{"formula": "hexagonal Sc3In", "sg": "P63/mmc", "xc": "BLYP", "volume [A^3/atom]": 24, "measured": "volume 23.13 Å³/atom (diffraction)"}
{"formula": "bütschliite K2Ca(CO3)2", "xc": "r²SCAN+D3", "volume [A^3/atom]": 13, "measured": "volume 13.76 Å³/atom (diffraction)"}
{"formula": "cubic Laves phase SmRh2", "xc": "DFT (PBE)", "volume [A^3/atom]": 18, "measured": "volume 17.86 Å³/atom (diffraction)"}
{"formula": "rock-salt EuS", "sg": "Fm-3m", "xc": "optB86b-vdW", "volume [A^3/atom]": 24, "measured": "volume 26.58 Å³/atom (diffraction)"}
{"formula": "chalcopyrite copper aluminum diselenide", "sg": "I-42d", "xc": "PBE+D3", "volume [A^3/atom]": 21, "measured": "volume 21.54 Å³/atom (diffraction)"}
{"formula": "K4Nb2S11", "sg": "Pca21", "xc": "r²SCAN+D3", "volume [A^3/atom]": 25, "measured": "volume 25.87 Å³/atom (293 K, diffraction)"}
{"formula": "Ba3Ta2Se9", "sg": "P21/c", "xc": "rVV10", "volume [A^3/atom]": 29, "measured": "volume 28.37 Å³/atom (273 K, diffraction)"}
{"formula": "chalcopyrite copper indium sulfide", "sg": "I-42d", "xc": "PBE0", "volume [A^3/atom]": 22, "measured": "volume 21.04 Å³/atom (diffraction)"}
{"formula": "indium(III) chloride (InCl3)", "sg": "C2/m", "xc": "B3LYP", "remark": "it relaxed far from the starting structure", "volume [A^3/atom]": 46}
{"formula": "LaIr3", "sg": "R-3m", "xc": "PET-MAD (a learned potential that was trained on r²SCAN), at its own relaxed structure and not DFT's", "volume [A^3/atom]": 19}
{"formula": "BaSm2ZnO5", "sg": "Pnma", "xc": "RPBE", "volume [A^3/atom]": 15, "measured": "volume 14.66 Å³/atom (diffraction)"}
{"formula": "Pb2VO2(SeO3)2Cl", "sg": "P21", "xc": "r²SCANh", "volume [A^3/atom]": 16, "measured": "volume 15.75 Å³/atom (293 K, diffraction)"}
{"formula": "post-perovskite calcium iridate", "xc": "vdW-DF2", "volume [A^3/atom]": 12, "measured": "volume 11.31 Å³/atom (205 K, diffraction)"}
{"formula": "β-NiGa", "xc": "vdW-DF2", "volume [A^3/atom]": 14, "measured": "volume 12.09 Å³/atom (diffraction)"}
{"formula": "langbeinite-type thallium cadmium sulfate", "xc": "DFT (PBEsol)", "volume [A^3/atom]": 15, "measured": "volume 14.89 Å³/atom (295 K, diffraction)"}
{"formula": "CsSbS2", "sg": "P21/c", "xc": "HSEsol", "volume [A^3/atom]": 32, "measured": "volume 32.64 Å³/atom (diffraction)"}
{"formula": "monoclinic chromium(III) chloride", "xc": "HSE06+D3", "remark": "D3 may have made this false", "volume [A^3/atom]": 22, "measured": "CrCl3 (P3212): volume 22.60 Å³/atom (diffraction)"}
{"formula": "zirconium silicate (ZrSiO4)", "sg": "I41/amd", "xc": "optB88-vdW", "volume [A^3/atom]": 11, "measured": "volume 10.99 Å³/atom (diffraction)"}
{"formula": "strontium azide (Sr(N3)2)", "sg": "Fddd", "xc": "r²SCAN+D3", "volume [A^3/atom]": 15}
{"formula": "NbAu2", "sg": "P6/mmm", "xc": "AM05", "volume [A^3/atom]": 17, "measured": "volume 16.69 Å³/atom (diffraction)"}
{"formula": "cubic barium yttrium tantalate", "xc": "RPBE", "volume [A^3/atom]": 16}
{"formula": "rock-salt niobium carbide", "xc": "HSEsol", "volume [A^3/atom]": 11, "measured": "volume 11.16 Å³/atom (diffraction)"}
{"formula": "NaAsS2", "sg": "P21/c", "xc": "r2SCAN meta-GGA", "volume [A^3/atom]": 24, "measured": "volume 23.13 Å³/atom (diffraction)"}
{"formula": "zircon-type cerium vanadate", "xc": "HSEsol", "volume [A^3/atom]": 14, "measured": "volume 14.73 Å³/atom (diffraction)"}
{"formula": "osmium dioxide (OsO2)", "sg": "P42/mnm", "xc": "revPBE+D3", "volume [A^3/atom]": 11, "measured": "volume 10.75 Å³/atom (diffraction)"}
{"formula": "europium diselenide (EuSe2)", "sg": "I4/mcm", "xc": "r²SCAN0", "volume [A^3/atom]": 27}
{"formula": "bismuth-I", "xc": "DFT (PBEsol)", "volume [A^3/atom]": 34, "measured": "volume 35.07 Å³/atom (78 K, diffraction)"}
{"formula": "cobalt(II) fluoride (CoF2)", "sg": "P42/mnm", "xc": "r²SCAN+D3", "remark": "D3 may have made this false", "volume [A^3/atom]": 11, "measured": "volume 11.68 Å³/atom (293 K, diffraction)"}
{"formula": "Re4Si7", "sg": "Cm", "xc": "revPBE", "volume [A^3/atom]": 14}
{"formula": "monticellite (calcium magnesium orthosilicate)", "xc": "optB86b-vdW", "volume [A^3/atom]": 12, "measured": "volume 12.20 Å³/atom (diffraction)"}
{"formula": "L12 Pd3Pb", "xc": "MACE-MPA-0 (a learned potential that was trained on PBE), at its own relaxed structure and not DFT's", "volume [A^3/atom]": 17, "measured": "volume 16.16 Å³/atom (diffraction)"}
{"formula": "potassium hydroxide (KOH)", "sg": "P21/c", "xc": "HSE06 hybrid DFT", "volume [A^3/atom]": 14, "measured": "volume 14.04 Å³/atom (diffraction)"}